Calculated properties

Formula & Space group & Case & Theory & Remark & Result & lab value \\
\hline
Li$_{2}$Mg & Cmcm & - & DFT-PBE & - & length of lattice vector a 4.885 Å; cell parameter along the b axis 10.22 Å; c 4.919 Å; calculated density 1.032 g/cm^3; average nearest-neighbor distance ⟨d$_{NN}$⟩ 2.939 Å; min. internuclear distance 2.933 Å & - \\
Si$_{3}$C & - & slab model of the (11$\bar{2}$0) surface, ~8 Å thick, outermost Si replaced by Sn & revPBE & - & density of states N(E) averaged over approximately E$_{F}$ ± 0.2 eV 0.259 states/eV per atom & - \\
L12 MnPt$_{3}$ & - & (111) surface, 9.1 Å slab & DFT-PBE & - & E$_{surf}$ 1.64 J m⁻² & - \\
Ni$_{2}$SSe & P$\bar{6}$m2 & (11$\bar{2}$0) surface, 7.1 Å slab & DFT-PBE & - & work function 4.84 eV & - \\
TaVP$_{2}$ & Imm2 & (100) surface, 9.6 Å slab & DFT-PBEsol & - & E$_{surf}$ 2.99 J m⁻² & - \\
ZrTiGe2 & Amm2 & - & DFT-PBE & without LO-TO splitting & highest optical phonon frequency at Γ 266 cm^-1 & - \\
Au$_{2}$O$_{3}$ & Fdd2 & (010) surface, 6.4 Å slab & DFT-PBE & - & electron affinity 6.37 eV & - \\
InGa2AlO6 & R3 & Pb substituting for In, 1 in 4 & DFT-PBEsol & - & length of lattice vector a 5.096 Å; c 13.62 Å; average distance from the impurity site to the 6 nearest atoms 2.318 Å; volumetric strain based on volume per atom 1.275 % & - \\
HfZr7C6N2 & C2/m & - & r2SCAN+rVV10 & - & theoretical energy band gap 0.00 eV & - \\
CuAlTe$_{2}$ & I$\bar{4}$2d & (110) surface, 6.4 Å slab & DFT-PBEsol & - & average nearest-neighbor distance ⟨d$_{NN}$⟩ 2.547 Å; z$_{max}$ − z$_{min}$ of the slab's atomic positions 4.875 Å; min. internuclear distance 2.513 Å & - \\
WMoSi$_{4}$ & P2 & - & DFT-PBEsol & - & length of lattice vector a 4.579 Å; cell parameter along the b axis 6.593 Å; c 7.937 Å & - \\
InAlS3 & R3c & - & MACE-MPA-0 (machine-learned potential) & - & heat of formation -0.74 eV per atom & - \\
TiMo6 & C2/m & - & PET-OMat-S (machine-learned potential) & - & bulk modulus B$_{0}$ 227 GPa & - \\
kyanite (Al$_{2}$SiO$_{5}$) & - & neutral silicon monovacancy (V$_{Si}$) (site 1 of 2), 32-atom simulation cell, with respect to the elemental phases & MACE-MPA-0 (machine-learned potential) & - & formation energy E$_{f}$ 14.77 eV & - \\
HfTiSiGe & P1 & neutral Ge vacancy (next to 3 Hf, 2 Si and 4 Ti), 32-atom cell, from the pure elements & DFT-PBEsol & - & formation energy E$_{f}$ 2.47 eV & - \\
MoReS$_{4}$ & Pm & isolated sheet, layer number N = 1 & PBE+D3(BJ) & - & cleavage energy 0.58 J m⁻² & - \\
InGa$_{3}$Se$_{4}$ & P3m1 & cadmium at the indium position (Cd$_{In}$), 1/4 substitution & PBE+D3(BJ) & doubtful & cell spin magnetic moment 0.215 Bohr magnetons; largest local magnetic moment (spin contribution) 0.043 Bohr magnetons & - \\
TiSiN$_{2}$O & Cc & - & PW91 & doubtful & harmonic mean of the directional hole effective masses 2.123 m_0 & - \\
WMo$_{2}$ & Cmcm & - & DFT-PBEsol & - & length of lattice vector a 3.140 Å; cell parameter along the b axis 13.31 Å; c 4.436 Å; calculated density 13.46 g/cm^3; average nearest-neighbor distance ⟨d$_{NN}$⟩ 2.716 Å; min. internuclear distance 2.716 Å & - \\
LiAgCl$_{2}$ & I4$_{1}$/amd & mercury at the silver position (Hg$_{Ag}$), 1/8 substitution & DFT (r2SCAN) & doubtful: it includes the strain energy of another functional's geometry & substitution energy 1.04 eV & - \\
In$_{2}$AsSb & P3m1 & (11$\bar{2}$0) surface, 4.5 Å slab & DFT-PBE & - & theoretical lowest direct band-gap energy E$_{dir}$ 1.567 eV & InAs0.50Sb0.50 (alloy, zinc blende, F-43m): band gap = 0.11 eV (film, 5 K, magneto-infrared transmission) \\
anti-CdI2-type Ag$_{2}$F & - & (10$\bar{1}$0) surface, 5.1 Å slab & r2SCAN+D3(BJ) & - & work function 5.95 eV & - \\
NaCl-type YS & - & - & DFT-PBE & - & length of lattice vector a 5.529 Å & a = 5.466 Å \\
WGeSi & Cm & - & WC & - & density of states N(E) averaged over approximately E$_{F}$ ± 0.4 eV 0.194 states/eV per atom & - \\
orthorhombic TiNiSi & Pnma & (010) surface, 3.6 Å slab & DFT-PBEsol & - & E$_{surf}$ 2.53 J m⁻² & - \\
Hf$_{2}$S$_{3}$Se & Cm & isolated sheet, 3L & MACE-MPA-0+D3(BJ) (machine-learned potential) & - & cleavage energy 0.42 J m⁻² & - \\
Fe$_{2}$Ni$_{2}$Tl$_{2}$TeS$_{3}$ & C2 & - & DFT-PBEsol & not the ground state & mean interatomic distance between sulfur and its 4 nearest neighbouring atoms 2.198 Å; mean interatomic distance between tellurium and its 4 nearest neighbouring atoms 2.529 Å & - \\
ScAuSi & P-62m & - & DFT (r2SCAN) & - & density of states N(E) averaged over approximately E$_{F}$ ± 0.4 eV 0.225 states/eV per atom & - \\
HfZrTiN3 & P3m1 & neutral N vacancy (next to 3 Ti and 3 Zr), 24-atom cell, from the pure elements & MACE-MPA-0 (machine-learned potential) & - & formation energy E$_{f}$ 2.80 eV & - \\
beta-TaNO & P2$_{1}$/c & (001) surface, 5.1 Å slab & DFT (LDA) & - & electron affinity 5.32 eV & - \\
RbSr$_{3}$AsSe$_{2}$ & P4/mmm & - & PBE+D3(BJ) & - & density of states N(E) averaged over approximately E$_{F}$ ± 0.4 eV 0.286 states/eV per atom & - \\
In$_{3}$AlGaAsSb$_{4}$ & Cm & - & DFT (LDA) & - & mean atomic volume 30.0 Å^3/atom & - \\